Calculated properties

GW (G0W0 from PBE) run on MgCdF4 (P4/mmm, no. 123) finished: calculated energy gap = 6.9 eV
LDA run on m-zirconium(IV) oxide, (001) surface, d_slab = 7.8 Å finished: calculated energy gap = 3.7 eV; vs measured: bulk ZrO2 (P21/c): band gap 5.5 eV
TPSS run on Zn2SSe (R3m) finished: calculated energy gap = 1.7 eV
HSE run on Ge2SeS (Pm) finished: calculated energy gap = 0.6 eV; vs measured: Ge2SeS (alloy, Pnma): band gap 1.38 eV (polarised absorption and photoreflectance)
r2SCAN+D3(BJ) run on Cu (Fm-3m), (111) surface, 16.8 Å film finished: calculated energy gap = 0.0 eV; vs measured: bulk Cu (Fm-3m): band gap 0 eV (a metal, no gap)
r²SCAN run on RuIrGeSi (P4mm, no. 99), (110) surface, d_slab = 6.2 Å finished: calculated energy gap = 0.0 eV
PBEsol+D3(BJ) run on Ga3AlO6 (R3) finished: calculated energy gap = 2.9 eV; vs measured: Al0.5Ga1.5O3 (alloy, monoclinic beta, C2/m): band gap 5.15 eV (film, XPS energy loss onset)
HSE06@PBE run on NaBiSe2 (R3m, no. 160), (11-20) surface, d_slab = 4.9 Å finished: calculated energy gap = 2.1 eV
LDA run on vanadium disilicide, (0001) slab, about 8 Å thick, with chromium in place of the outermost vanadium finished: calculated energy gap = 0.0 eV
GLLB-SC run on boron nitride (Fmm2, no. 42), nanosheet, layer number N = 1 finished: calculated energy gap = 7.9 eV; vs measured: BN (hexagonal, P63/mmc): band gap 5.9 eV (monolayer, 298 K, approximate value)
r2SCAN+rVV10 run on Ta2PdSe6 (C2/m, no. 12) finished: calculated energy gap = 0.0 eV; vs measured: band gap 0 eV (a metal, no gap)
GGA-PBEsol run on indium monoarsenide, (110) slab, approximately 9 Å thick finished: calculated energy gap = 0.8 eV
HSE06@PBE run on CdMgSTe (P3m1, no. 156), (11-20) surface, d_slab = 4.3 Å finished: calculated energy gap = 3.5 eV
WC run on ZnO (F-43m), (110) surface, 11.3 Å film finished: calculated energy gap = 1.1 eV; vs measured: bulk ZnO (zinc blende, F-43m): band gap 3.27 eV
GGA-PBEsol run on α-quartz silicon(IV) oxide (P3221, no. 154), (0001) surface, d_slab = 5.5 Å finished: calculated energy gap = 3.5 eV; vs measured: bulk SiO2 (α-quartz, P3121): band gap 8.9 eV
GGA-PBEsol run on Ga3PAs2 (P63mc), (10-10) surface, 3.4 Å film finished: calculated energy gap = 1.8 eV
HSE run on SnGeO4, sheet finished: calculated energy gap = 4.6 eV
GGA-PBEsol run on CuAl5, (001) slab, film thickness ~13 Å, {111}-oriented with respect to the parent cubic axes, Pt in place of the outermost Al finished: calculated energy gap = 0.0 eV
HSE06@PBE run on MoSeTe (P63mc, no. 186), nanosheet, 2 layers thick finished: calculated energy gap = 1.2 eV
r²SCAN run on Sn3SiO8 (P2/m, no. 10) finished: calculated energy gap = 2.2 eV
WC run on palladium disulfide (Pbca, no. 61), (100) surface, d_slab = 8.3 Å finished: calculated energy gap = 0.0 eV; vs measured: bulk PdS2 (Pbca): band gap 0.7 eV
HSE06@PBE run on ZB indium monophosphide finished: calculated energy gap = 1.1 eV; vs measured: band gap 1.35 eV (sphalerite, at Γ)
LAK run on B2 rubidium chloride, (110) surface, d_slab = 11.0 Å finished: calculated energy gap = 5.1 eV; vs measured: bulk RbCl (rocksalt, Fm-3m): band gap 8.2 eV (80 K, direct, Γ15(3/2)-Γ1 interband threshold, optical absorption)
PBEsol+D3(BJ) run on chalcopyrite silver aluminum ditelluride, (110) surface, d_slab = 6.6 Å finished: calculated energy gap = 0.6 eV; vs measured: bulk AgAlTe2 (I-42d): band gap 2.27 eV (300 K, room-temperature measurement quoted from Tell et al.)
rSCAN run on zinc-blende cadmium monosulfide (F-43m, no. 216) finished: calculated energy gap = 1.5 eV; vs measured: band gap 2.5 eV
HSE run on tausonite (strontium titanium trioxide) finished: calculated energy gap = 3.2 eV; vs measured: band gap 3.2 eV (298 K)
PBE0+D3(BJ) run on zinc tin trioxide (C2/m, no. 12) finished: calculated energy gap = 4.0 eV; vs measured: ZnSnO3 (R-3): optical gap 3.7 eV (at an unstated temperature, by optical absorption)
HSE06@PBE run on sodium tetrathiophosphate, (001) slab, slab thickness of about 14 Å, indexed in the ordered cell, S atoms nearest the surface replaced with Se finished: calculated energy gap = 3.2 eV
GGA-PBEsol run on niobium(III) nitride (I41md, no. 109) finished: calculated energy gap = 0.2 eV; vs measured: NbN (Fm-3m): band gap 0 eV (a metal, no gap)
revTPSS run on ScBiSb2Se3Te3 (Pm, no. 6) finished: calculated energy gap = 0.9 eV
HSE run on Pt3Te2SSe3, nanosheet finished: calculated energy gap = 1.8 eV
HSE06@PBE run on Li2AgNbS4 (P-42m) finished: calculated energy gap = 3.2 eV